rhombohedral Ba1 Cu1 Pd1 Si1 (R3m, rhombohedral); BLYP; calculated band gap: 0.00 eV
tetragonal dilithium oxide (Li₂O) (P4₂/mnm, tetragonal), (0 0 1) facet, slab thickness = 4.6 Å; HISS; calculated band gap: 4.61 eV; vs experimental value: bulk Li2O (Fm-3m): optical gap 6.6 eV (optical absorption)
trigonal Cu1 Sc1 Se2 (P3m1, trigonal), (11-20) facet, slab thickness = 7.8 Å; HISS; calculated band gap: 2.72 eV
Sc₂CF₂ MXene; RS-DDH; calculated band gap: 2.11 eV
Co1 Ga1 Ge1, slab cut parallel to the (110) plane, around 10 Å in thickness, indices relative to the ordered structure's axes; AM05; calculated band gap: 0.00 eV
SrCaZr2N4 (Imma); LDA (VWN); calculated band gap: 0.00 eV
Mg2Pt3Pd8 (P-1); rev-vdW-DF2; calculated band gap: 0.00 eV
cubic Fe3 Ta1 (Pm-3m, cubic); GGA-PBEsol; calculated band gap: 0.00 eV
Au4Ag2Li2Cd (C2/m); optPBE-vdW; calculated band gap: 0.00 eV
orthorhombic Ag2 Au3 Bi1 In2 (Fmmm, orthorhombic); GGA-PBEsol; calculated band gap: 0.00 eV
orthorhombic Ag3 Au1 Mg1 (Cmcm, orthorhombic), (1 1 0) facet, slab thickness = 7.9 Å; HSE; calculated band gap: 0.00 eV
CsCrTe2 (C2/m); rMS-RPBEl; calculated band gap: 0.64 eV
WTe2 (P-6m2), sheet, 1 layer; HISS+SOC; calculated band gap: 1.07 eV; vs experimental value: WTe2 (1T', 6-layer polytype): band gap 0.06 eV (quantum spin Hall monolayer on bilayer graphene/6H-SiC, scanning tunneling spectroscopy)
tetragonal Ba1 Ga1 Zn3 (I4mm, tetragonal), (1 0 0) facet, slab thickness = 6.7 Å; HSE; calculated band gap: 0.00 eV
tetragonal yttrium orthotantalate (YTaO₄) (I4₁md, tetragonal), (1 1 0) facet, slab thickness = 7.3 Å; HSE; calculated band gap: 5.24 eV; vs experimental value: bulk YTaO4 (phase not stated): optical gap 5.1 eV (absorbance spectrum)
monoclinic C1 N3 Ti6 (P2₁/m, monoclinic), (1 0 0) facet, slab thickness = 8.0 Å; DFT-LDA; calculated band gap: 0.00 eV
monoclinic Cd6 Mg1 S8 Zn1 (Pm, monoclinic); evGW0@PBEsol; calculated band gap: 2.22 eV
trigonal Br6 Ir1 Li2 (P-31m, trigonal); HSE06+D3(BJ) (remark: doubtful); calculated band gap: 0.26 eV
monoclinic Mn2 O7 Ta2 (C2/m, monoclinic), (1 1 0) facet, slab thickness = 10.5 Å; HSE12s (remark: not the ground state); calculated band gap: 4.57 eV
monoclinic As1 Bi1 Br4 Sb2 Sr8 (Pm, monoclinic); vdW-DF-cx; calculated band gap: 1.03 eV
orthorhombic Ni4 O5 Zn1 (Immm, orthorhombic); GGA-PBEsol (remark: not the ground state); calculated band gap: 0.00 eV
In1 Pt2 Ti2, slab cut parallel to the (100) plane, around 7 Å in thickness, indices relative to the ordered structure's axes; r²SCAN; calculated band gap: 0.00 eV
cubic B4 Nb1 Ta3 (Pm-3m, cubic); LAK; calculated band gap: 0.00 eV
BaYBi (I4/mmm), (001) surface, 9.1 Å film; GGA-PBEsol; calculated band gap: 0.00 eV
triclinic In1 Mg1 Zn2 (P-1, triclinic); r²SCAN; calculated band gap: 0.00 eV
cubic Co3 Cu1 O1 (Pm-3m, cubic); LDA (VWN); calculated band gap: 0.00 eV
hexagonal Co1 Ga1 Y1 (P-62m, hexagonal), (10-10) facet, slab thickness = 11.9 Å; HSE; calculated band gap: 0.00 eV
Mg2Cd2ZnS5 (Imm2); r²SCAN; calculated band gap: 2.52 eV
rhombohedral Ba1 Ir1 Ni1 Zn1 (R3m, rhombohedral), (11-20) facet, slab thickness = 8.5 Å; BEEF-vdW; calculated band gap: 0.00 eV
tetragonal Pt2 Rh1 (I4₁/amd, tetragonal), (0 0 1) facet, slab thickness = 17.4 Å; HISS; calculated band gap: 0.00 eV
orthorhombic Co1 Ni1 Si1 (Pnma, orthorhombic), (0 0 1) facet, slab thickness = 10.5 Å; GGA-PBEsol; calculated band gap: 0.00 eV
tetragonal Au2 Ge2 Sr1 (P4/nmm, tetragonal), (1 1 0) facet, slab thickness = 4.4 Å; HSE12s; calculated band gap: 0.00 eV